Simulation summary

Calculations on ZrVCoSi2 [I-4m2] with SevenNet-0 (machine-learned potential) yield a V/N of 14.6 Å³ per atom.

With DFT-PBEsol, we obtain for W2VSi6 [C222] a V/N of 13.0 Å³ per atom.

With r2SCAN+rVV10, we obtain for Cd2Ge2BiAs3 [C2] a V/N of 27.0 Å³ per atom.

With DFT-HSE06, we obtain for Ag2HgGeSe2Te2 [Fmm2] (ε_[100] = +3%, uniaxial) a V/N of 29.9 Å³ per atom.

Calculations on PbSiO3 (lead metasilicate) [Pm-3m] (-4.5% equibiaxial strain in (001)) with DFT-PBEsol yield a V/N of 9.8 Å³ per atom. Measurements on unstrained PbSiO3 (P2/c) find a volume of 14.79 Å³/atom (diffraction).

With PET-MAD-S 1.6 (machine-learned potential), we obtain for ScRhAu2 [P4/mmm] (ε_[110] = -3%, uniaxial) a V/N of 16.5 Å³ per atom.

With DFT (LDA), we obtain for Ag3BiS4 [I-42m] a V/N of 23.2 Å³ per atom.

Calculations on BaAg2TiF8 [P2/m] (-0.75% equibiaxial strain in (100)) with PBEsol+U yield a V/N of 15.3 Å³ per atom.

With Stillinger-Weber (force field), we obtain for CdZn4S2Te3 [R3m] (+0.8% biaxial strain in the (10-10) plane) a V/N of 26.1 Å³ per atom.

Calculations on K3RbLi2Bi2 [Pm] with DFT-PBEsol yield a V/N of 37.3 Å³ per atom.

With CHGNet 0.3.0 (machine-learned potential), we obtain for DyNi2O6 [P-31m] a V/N of 11.2 Å³ per atom.

Calculations on RbC2N2Br [C2/m] with WC yield a V/N of 29.2 Å³ per atom.

With DFT-r2SCAN, we obtain for B3GaSb4 [P3m1] a V/N of 20.4 Å³ per atom.

Calculations on CaLuRh2 [Cmmm] with r2SCAN+D3(BJ)-ATM yield a V/N of 18.9 Å³ per atom.

With rVV10, we obtain for AsF3 (arsenic trifluoride) [Pna2_1] a V/N of 15.1 Å³ per atom.

With MS-B86bl, we obtain for YSc2Rh3 [P4/mmm] a V/N of 17.9 Å³ per atom.

With PET-OMat-S+D3(BJ) (machine-learned potential), we obtain for Ga2IBr3 [Cm] a V/N of 35.3 Å³ per atom.

Calculations on Li2O [P42/mnm] with WC yield a V/N of 9.4 Å³ per atom. In the lab, Li2O (Fm-3m) shows a volume of 8.26 Å³/atom (diffraction).

With DFT-HSE06, we obtain for In4AlPSb4 [R3m] a V/N of 31.9 Å³ per atom.

With DFT-r2SCAN, we obtain for rhombohedral lanthanum ferrite a V/N of 12.2 Å³ per atom. In the lab, LaFeO3 (Pnma) shows a volume of 12.14 Å³/atom (275 K, diffraction).

Calculations on ScPtNiIn [I-4m2] with r2SCAN+rVV10 yield a V/N of 16.2 Å³ per atom.

Calculations on Si5C [P3m1] (pressurized to 4 GPa) with DFT-HSE06 yield a V/N of 16.1 Å³ per atom.

Calculations on SnSiGe3 [C2/m] with DFT-PBEsol yield a V/N of 24.3 Å³ per atom.

With WC, we obtain for SrCaN4 [C2] (ε_[010] = +2%, uniaxial) a V/N of 13.8 Å³ per atom.